Calculated properties

Nb3Au (Pm-3n), -0.5% biaxial strain in the (110) plane; GGA-PBEsol; density of states within about 0.2 eV of the Fermi level 1.377 states/eV per atom; energy relative to the unstrained cell 0.708 meV/atom; mean in-plane stress, positive in tension -1.454 GPa
AsFO (Pna2₁); r²SCAN+D3(BJ); lowest optical phonon at the zone centre (negative if imaginary) 52.42 cm⁻¹
Sr2AuO2Br (R-3m), on the lattice of Sr2AuO2Cl; r²SCANh; calculated band gap 3.6 eV
CsK₃S₂ (P-4m2); r²SCAN; lowest optical phonon at the zone centre (negative if imaginary) 57.09 cm⁻¹
AlInTe₂ (C2/m); r²SCAN; volume 39 Å³/atom
Au₂HfTi (P4mm), -0.75% biaxial strain in the (001) plane; r²SCAN; calculated band gap 0.0 eV
Ga₃YZn (I4mm); r²SCAN; density of states within about 0.2 eV of the Fermi level 0.180 states/eV per atom; Drude plasma energy (mean over directions) 4.274 eV; Drude plasma energy (in the basal plane) 4.888 eV; Drude plasma energy (along c) 2.645 eV; resistivity times mean free path, ρλ (mean over directions) 25.04 10⁻¹⁶ Ω m²; resistivity times mean free path, ρλ (in the basal plane) 19.99 10⁻¹⁶ Ω m²
cubic BaZrO3 (Pm-3m); GW (G0W0 from HSE06); calculated smallest direct gap 5.461 eV [experiment: smallest direct gap 4.86 eV (cubic perovskite, UV-visible transmittance)]
Co₂CuTi₂ (Immm); HSE; formation energy 0.1 eV/atom
O₈V₂Zn₃ (P-1); GGA-PBEsol; hole mass (harmonic mean over directions) 2.097 m_e; shear modulus (Hill average) 28.64 GPa; Young's modulus (Hill average) 75.82 GPa; Poisson's ratio (Hill average) 0.324; longitudinal speed of sound in a polycrystal 4.982 km/s
HfRu₃Zr₂ (P4/mmm), -3% uniaxial strain along [001]; GGA-PBEsol (remark: without LO-TO splitting); highest zone-center phonon 273 cm-1
HgMg₅S₄Te₂ (R3); TASK; calculated smallest direct gap 2.543 eV
Pt₂ScSi₂ (I4/mmm), on the lattice of ScNi2Si2; HISS; lowest optical phonon at the zone centre (negative if imaginary) 75.75 cm⁻¹
Hf₂Mg₃Pd₆Zr (Immm); r²SCAN; formation energy -0.7 eV/atom
orthorhombic BaO₃Ti, +0.75% shear strain between [001] and [010]; r²SCAN; energy relative to the unstrained cell 0.041 meV/atom; shear stress 0.132 GPa
Ag₂HgS₂Se₂Sn (Fmm2), +1.2% biaxial strain in the (001) plane; r²SCAN; lowest optical phonon at the zone centre (negative if imaginary) 16.83 cm⁻¹
CrF₆Ge (R-3); GGA-PBEsol; formation energy -2.3 eV/atom
Al₃As₂InSb₂ (R3m), +1.5% biaxial strain in the (0001) plane; HSE (remark: without LO-TO splitting); highest zone-center phonon 363 cm-1
Ca2ScSe3 (C2/m); r²SCAN-L; volume 24 Å³/atom
GeSiSn₂ (R3m), -1.5% biaxial strain in the (0001) plane; PET-OMAD-S (machine-learned potential); energy relative to the unstrained cell 4.416 meV/atom; mean in-plane stress, positive in tension -1.728 GPa
N₂OZr₂ (I4/mmm); SevenNet-0+D3(BJ) (machine-learned potential); formation energy -2.0 eV/atom
Ge₂W (I4/mmm), +1.5% uniaxial strain along [100]; r²SCAN; density of states within about 0.2 eV of the Fermi level 0.206 states/eV per atom; mean Fermi velocity 4.592 10⁵ m/s; energy relative to the unstrained cell 3.060 meV/atom; uniaxial stress, positive in tension 4.399 GPa
Cs₃O₂S₂V (Imm2); PET-OMat-S (machine-learned potential); volume 36 Å³/atom
Li2SiSSe2 (Imm2); HSE; formation energy -1.0 eV/atom